When monoclinic Ca2CdMg3Sb4 (space group Cm, no. 8) is calculated with PET-OMAD-S (machine-learned potential), the volume is 27.7 Å^3/atom.

When Cd2Zn4SeS5 (space group P1) (+3% uniaxial strain along [001]) is calculated with PBEsol+D3, the volume is 20.9 Å^3/atom.

In the lab, ZnTe (F-43m) shows a volume of 28.08 Å³/atom (diffraction). When ZnTe (space group F-43m) is calculated with TM, the volume is 27.8 Å^3/atom.

We ran DFT-LDA on tetragonal NNiSiY (space group P4/nmm, no. 129) and found that its volume is 13.0 Å^3/atom.

When tetragonal AgCuSnTe4Zn (space group I-4, no. 82) is calculated with r2SCAN0, the volume is 30.1 Å^3/atom.

We ran PET-MAD-S 1.6 (machine-learned potential) on KSrI3 (space group Cmcm) (at 4 GPa) and found that its volume is 36.8 Å^3/atom.

We ran DFT (PBEsol) on Rb2TeBr3Cl3 (space group Cm) and found that its volume is 32.3 Å^3/atom.

When monoclinic CdO16W4Zn3 (space group P2, no. 3) ((100) biaxial strain, ε = +2%) is calculated with r2SCAN meta-GGA, the volume is 11.6 Å^3/atom.

When orthorhombic Ca5SSe4 (space group Immm, no. 71) is calculated with OFR2, the volume is 24.7 Å^3/atom.

When Zr2InN (space group P63/mmc) is calculated with HSE06 hybrid DFT, the volume is 17.3 Å^3/atom.

We ran MACE-MPA-0 (machine-learned potential) on AlB6N4P3 (space group R3m) (+1.5% biaxial strain in the (0001) plane) and found that its volume is 9.1 Å^3/atom.

When ScAlN2 (space group P4/nmm) is calculated with r2SCAN meta-GGA, the volume is 10.0 Å^3/atom.

In experiments on GaZr2 (I4/mcm), the volume is 20.39 Å³/atom (diffraction). When tetragonal GaZr2 (space group I4/mcm, no. 140) is calculated with r2SCAN+SOC, the volume is 20.4 Å^3/atom.

We ran EAM (force field) on Ni5Al3 (space group Cmmm) (+2% biaxial strain in the (010) plane) and found that its volume is 11.4 Å^3/atom.

We ran PET-MAD-S 1.6+D3(BJ) (machine-learned potential) on half-Heusler GePtTi (space group F-43m, no. 216) (uniaxial strain ε = -1% along [111]) and found that its volume is 17.2 Å^3/atom.

We ran r2SCAN+SOC on orthorhombic C2TiV2 (space group Immm, no. 71) and found that its volume is 11.1 Å^3/atom.

When rhombohedral Pb3Se2Sn2Te3 (space group R3m, no. 160) is calculated with MACE-MPA-0 (machine-learned potential), the volume is 32.3 Å^3/atom.

We ran HSE12s on trigonal AgCdCl3 (space group P-31m, no. 162) (remark: doubtful: it relaxed to a cell whose proportions differ from the given one's by over 8%) and found that its volume is 27.4 Å^3/atom.

When orthorhombic Al2MoNi (space group Cmmm, no. 65) is calculated with DFT (PBEsol), the volume is 13.3 Å^3/atom.

When rhombohedral AgBa2FO2 (space group R-3m, no. 166) is calculated with PET-OMAD-S (machine-learned potential), the volume is 22.2 Å^3/atom.

When rhombohedral AlAs4In3 (space group R3m, no. 160) (uniaxial strain ε = +0.8% along [11-20]) is calculated with HSE12s, the volume is 27.0 Å^3/atom.

When monoclinic GeSeSnTe (space group P21/m, no. 11) (uniaxial strain ε = -1% along [010]) is calculated with optB88-vdW, the volume is 29.0 Å^3/atom.

We ran HSE06 hybrid DFT on tetragonal CCr2GeLaSi (space group P4mm, no. 99) and found that its volume is 15.5 Å^3/atom.

When Sc2Zr2CoNiZn2 (space group I4mm) (at 2 GPa) is calculated with PET-OMat-S (machine-learned potential), the volume is 17.0 Å^3/atom.

We ran GFN1-xTB (tight binding) on tetragonal Pb3SnTe4 (space group P4/mmm, no. 123) and found that its volume is 28.9 Å^3/atom.

We ran OFR2 on tetragonal Al2Mg6Sr (space group P4/mmm, no. 123) and found that its volume is 23.8 Å^3/atom.

Measurements on NaO (P-62m) find a volume of 12.48 Å³/atom (diffraction). When hexagonal NaO (space group P-6m2, no. 187) is calculated with AM05, the volume is 13.0 Å^3/atom.

When orthorhombic Cu2GeMgSe2Te2 (space group Fmm2, no. 42) is calculated with r2SCAN meta-GGA, the volume is 25.4 Å^3/atom.

When rhombohedral CsSSeY (space group R3m, no. 160) is calculated with r2SCAN meta-GGA, the volume is 30.9 Å^3/atom.

When InAl3N4 (space group P3m1) (+1.6% biaxial strain in the (0001) plane) is calculated with WC, the volume is 12.0 Å^3/atom.

We ran r2SCAN meta-GGA on monoclinic Al2In2N3P (space group Cm, no. 8) (uniaxial strain ε = +1% along [001]) and found that its volume is 15.2 Å^3/atom.

When rhombohedral FeKO6Pb2 (space group R3, no. 146) is calculated with DFT-LDA (remark: not the ground state; doubtful: it relaxed to a cell whose proportions differ from the given one's by over 8%), the volume is 13.4 Å^3/atom.